Simulation summary

In the lab, KH (Fm-3m) shows a volume of 23.15 Å³/atom (diffraction). GGA-PBE predicts that rocksalt potassium hydride has a volume of 23.1 Å³ per atom.